Computed values

Hf2TiS6 (C2/m), sheet, 2 layers / r2SCAN / electron band mass: 0.58 m_e
tetragonal YPtZn intermetallic (#107) / PBEsol / Debye temperature derived from elastic moduli: 214.0 K
Cd4HgTe5 (I-4), (100) surface, 20.5 Å film / RPBE / computed bandgap: 0.73 eV [experiment: bulk Cd4HgTe5 (alloy, F-43m): band gap = 1.05 eV (300 K, optical transmission)]
orthorhombic Ti3VSi2Ge2 (#47), aluminum on the germanium site, 1 of 8 replaced / r2SCAN / mean density of states in a window of roughly ±0.4 eV centred on EF: 0.604 states/eV per atom